Simulation summary

Crystal & Symmetry & Case & experiment & Functional & Remark & Result \\
\hline
Mg8IrIn2 & Immm, orthorhombic & 193Ir nuclear gamma resonance (NGR) spectrum & - & r2SCAN & - & quadrupole splitting (Ir) -1.92 mm/s; field gradient Vzz (Ir) -12.3 ×10²¹ V/m²; field gradient's asymmetry (Ir) 0.25 \\
Y2FeAl4Ge2 & I4/mmm, tetragonal & - & - & r²SCAN + SOC & - & orbital moments (spins along [110], Fe) 0.038 μB; orbital moments (spins along [1 −1 0], Fe) 0.037 μB \\
KCu3S2 & C2/m, monoclinic & on the r2SCAN structure & band gap = 1.46 eV (powder, UV-vis absorption) & G₀W₀@PBE & - & theoretical band gap 1.37 eV \\
La6IrBr10 & P-1, triclinic & - & - & r²SCAN+rVV10 & - & electron effective mass 23.00 electron masses \\
Hf3Cu4Ge2 & P-62m, hexagonal & neutral vacancy on the Ge sublattice, Ge-rich & - & r2SCAN & ends as Cu on Ge's site, 4.2 Å from a vacancy of Cu & formation energy 2.55 eV \\
interface of In0.4375Al0.5625P with Al0.75Ga0.25As (substrate: Al0.75Ga0.25As(110)) & - & - & - & HSE06 + SOC & - & electron barrier from the first layer into the second 0.113 eV \\
CaRh2O4 & Pnma, orthorhombic & - & - & r²SCAN + SOC & The undoped crystal's own electrons and holes change the coefficient by 10 μV/K or more up to 10¹⁹ per cm³ at 900 K, and the second set's often at heavier doping and lower temperature too. Those values, of which some even have their sign reversed, hang on the gap, and on giving electrons and holes the same relaxation time. r2SCAN usually makes a gap too narrow. HSE06 gives these bands a gap of 2.76 eV; The holes are so heavy that they may hop rather than move in bands, which the calculation assumes & undoped Seebeck coefficient (600 K) -884 μV/K \\
SrLa2Co & R3m, rhombohedral & - & - & r2SCAN & - & quadrupole coupling size (Co) 10.0 MHz; highest NQR line (Co) 2.15 MHz \\